{"formula": "In2GaN3", "sg": "C222_1", "xc": "DFT-r2SCAN", "theoretical maximum gap around the Fermi energy [eV]": 0.410, "theoretical HOMO-LUMO energy gap ΔE_HL [eV]": 0.410}
{"formula": "L21 PrAu2In", "xc": "DFT-HSE06", "total magnetic moment per atom [μ_B/atom]": 0.5}
{"formula": "Sc2SbTe(110) surface", "sg": "P4/mmm", "case": "t_film = 11.6 Å", "xc": "r²SCAN+SOC", "WF [eV]": 3.6}
{"formula": "TiNbMoAl", "sg": "P4mm", "xc": "PET-OMat-S (machine-learned potential)", "G_H [GPa]": 65.22, "isotropic Young's modulus in the Voigt–Reuss–Hill (VRH) scheme [GPa]": 170.6, "elastic constant C11 [GPa]": 242.4, "elastic constant C12 [GPa]": 104.6, "elastic constant C13 [GPa]": 111.7, "elastic constant C33 [GPa]": 193.9}
{"formula": "Cu2SiSeTe2(010) surface", "sg": "Cmc2_1", "case": "t_film = 3.5 Å", "xc": "DFT-HSE06", "theoretical band gap E_g [eV]": 2.0}
{"formula": "ScRh2NiB", "sg": "P4/mmm", "case": "Mn_Rh center, 1 of 12 replaced", "xc": "DFT-HSE06", "remark": "doubtful: it includes the strain energy of another functional's geometry", "substitutional energy [eV]": 2.5}
{"formula": "Ti2FePd9", "sg": "P4/mmm", "case": "Nb_Ti center, 1 of 8 replaced", "xc": "DFT-r2SCAN", "unit-cell edge length a [Å]": 3.886, "cell parameter along the c axis [Å]": 11.68, "avg. dopant–NN distance (12 neighbors) [Å]": 2.752, "relative change in mean atomic volume [%]": 0.317}
{"formula": "BaSrAl2Nb2O10", "sg": "C2", "xc": "SevenNet-0 (machine-learned potential)", "compression modulus [GPa]": 111}
{"formula": "Ba2CaYTe4", "sg": "P2/m", "case": "La substituting for Y, 1 in 4", "xc": "DFT-r2SCAN", "unit-cell edge length a [Å]": 8.101, "lattice parameter b [Å]": 4.666, "cell parameter along the c axis [Å]": 8.255, "avg. dopant–NN distance (6 neighbors) [Å]": 3.262, "relative change in mean atomic volume [%]": 1.196}
{"formula": "Sr4Ag(001) surface", "sg": "I4/m", "case": "t_film = 8.1 Å", "xc": "HSE12s", "theoretical band gap E_g [eV]": 0.0}
{"formula": "InCrO3", "sg": "Pnma", "case": "(001) surface, 5.2 Å film", "xc": "DFT-r2SCAN", "remark": "not the ground state", "surface formation energy [J m-2]": 1.7}
{"formula": "CsBF4", "sg": "Pnma", "case": "(001) surface, 11.5 Å film", "xc": "PET-MAD-S 1.6+D3(BJ) (machine-learned potential)", "surface formation energy [J m-2]": 0.2}
{"formula": "Lu3ScNi2Ga2", "sg": "I4mm", "xc": "BEEF-vdW", "remark": "doubtful: it includes the strain energy of another functional's geometry", "ΔH_f [eV per atom]": -0.5}
{"formula": "NiRhF6", "sg": "R-3", "case": "O_F center, O doping level: 16.7%", "xc": "DFT-HSE06", "maximum spin magnetic moment on a single atom [Bohr magnetons]": 1.781}
{"formula": "LaRhNiSnAs", "sg": "P4/nmm", "case": "(100) surface, 4.3 Å film", "xc": "DFT-HSE06", "theoretical band gap E_g [eV]": 0.0}
{"formula": "Cu7Al", "sg": "Fm-3m", "case": "Zn substituting for Al, 1 in 4", "xc": "DFT-r2SCAN", "unit-cell edge length a [Å]": 7.218, "avg. dopant–NN distance (12 neighbors) [Å]": 2.552, "relative change in mean atomic volume [%]": -0.289}
{"formula": "SrIr2As2", "sg": "I4/mmm", "case": "Si_As center, 1 of 10 replaced", "xc": "PET-MAD-S 1.6 (machine-learned potential)", "substitutional energy [eV]": -0.6}
{"formula": "Sc3Ni7B2", "sg": "C2/m", "case": "v_Sc^0 center (16-fold site), cell size N_atoms = 36", "xc": "DFT-PBEsol", "D(E) averaged from about 0.4 eV below to about 0.4 eV above E_F [states/eV per atom]": 0.535}
{"formula": "Si (silicon)", "case": "(311)-oriented surface, H-terminated 6.6 Å slab", "xc": "HISS", "theoretical minimum direct band gap [eV]": 3.032, "measured": "bulk Si (Fd-3m): smallest direct gap 3.4 eV (300 K)"}
{"formula": "Cu3Au-type TiPt3", "xc": "AM05", "D(E) averaged from about 0.4 eV below to about 0.4 eV above E_F [states/eV per atom]": 0.748}
{"formula": "Li2EuGeS4", "sg": "I-42m", "xc": "DFT-PBEsol", "unit-cell edge length a [Å]": 6.490, "cell parameter along the c axis [Å]": 7.468, "density [g/cm³]": 3.872, "average nearest-neighbour interatomic distance [Å]": 2.375, "min. internuclear distance [Å]": 2.227, "measured": "a = 6.545, c = 7.696 Å (tetragonal, 173 K), density 3.694 g/cm³ (tetragonal, 173 K, calculated from X-ray cell)"}
{"formula": "Cu2CdGeSSe3", "sg": "P1", "case": "Na substituting for Cd, 1 in 5", "xc": "DFT-PBEsol", "substitutional energy [eV]": -0.5}
{"formula": "La2Rh4AuAs3", "sg": "P-4m2", "case": "Rh_i^0 center, 30-atom supercell, referenced to the pure elements", "xc": "DFT-HSE06", "remark": "doubtful: it includes the strain energy of another functional's geometry", "E_f [eV]": 1.1}
{"formula": "L12 Fe3Pd", "sg": "Pm-3m", "xc": "DFT-PBEsol", "unit-cell edge length a [Å]": 3.667, "density [g/cm³]": 9.229, "average nearest-neighbour interatomic distance [Å]": 2.593, "Pd–neighbour distance averaged over the 12 closest atoms [Å]": 2.593, "measured": "a = 3.818 Å (diffraction)"}